Simulation summary

compound  symmetry  theory  V/N [Å³/atom]  experimental value
Bi4TeSe2  R-3m  r²SCAN+D4  32.2  -
NOCl2  P2_1  r²SCAN+D4  22.1  -
LaPtAl  I41md  DFT-r2SCAN  23.7  -
Gd2Ir3Ga  R-3m  DFT-PBE  18.4  -
double perovskite Ba2LuBiO6  -  r²SCANh  15.4  -
KBeNbO4  P6_3  r²SCANh  15.5  -
Ruddlesden–Popper Cs2SnI2Cl2  I4/mmm  r²SCAN+rVV10  41.5  -
KCuMnF6  C2/c  r²SCAN+U  15.2  -
KLaSe4  P4/nbm  DFT-PBE  29.7  -
Sr2LuTaO6  P2_1/c  DFT-r2SCAN  13.6  -
Mg3CoO4  Pm-3m  DFT-r2SCAN  9.3  -
SrAu2SnS4  I222  vdW-DF-cx  24.5  -
KMn4NCl6  Pma2  DFT-HSE06  25.1  -
NiI2  Pnnm  r²SCAN+rVV10  28.2  -
CsAlGeSi4  I-4m2  DFT-r2SCAN  24.0  -
LaCuO3  Im-3  DFT-r2SCAN  11.4  LaCuO3 (P4/mmm): volume = 11.59 Å³/atom (diffraction)
GdAu2Si2  I4/mmm  DFT-PBE  18.9  volume = 18.30 Å³/atom (diffraction)
Mn4O3  P-42m  DFT-r2SCAN  12.9  -
Sr3PbTe4  Pm-3m  r²SCAN+rVV10  36.4  -
SrGe4N6  Cm  DFT-r2SCAN  13.7  -
Ag2AlSiO4  P1  DFT-r2SCAN  13.9  -
Cs3BiCl6  P2_1/c  r²SCAN+rVV10  37.9  Cs3BiCl6 (C2/c): volume = 36.04 Å³/atom (diffraction)
Li3UO4  I4/mmm  r²SCAN+U  10.5  -
needle-like SrHfSe3  Pnma  r²SCAN+rVV10  25.4  -
NaNO3  P-1  DFT-r2SCAN  12.7  NaNO3 (R-3c): volume = 12.48 Å³/atom (293 K, diffraction)
PaUPt2  F-43m  DFT-r2SCAN  19.0  -
tetragonal Mo2B  -  DFT-r2SCAN  12.1  volume = 12.15 Å³/atom (diffraction)
LiCoScF6  P312  r²SCAN+U  11.2  -
Ba2Cu2ThS5  C2/m  r²SCANh  24.1  volume = 23.49 Å³/atom (100 K, diffraction)
Li8Sn  R-3  DFT-r2SCAN  18.7  -
TiNbC2  I4_1/amd  DFT-r2SCAN  10.7  -
Fe2SnS4  Cmmm  DFT-r2SCAN  20.9  -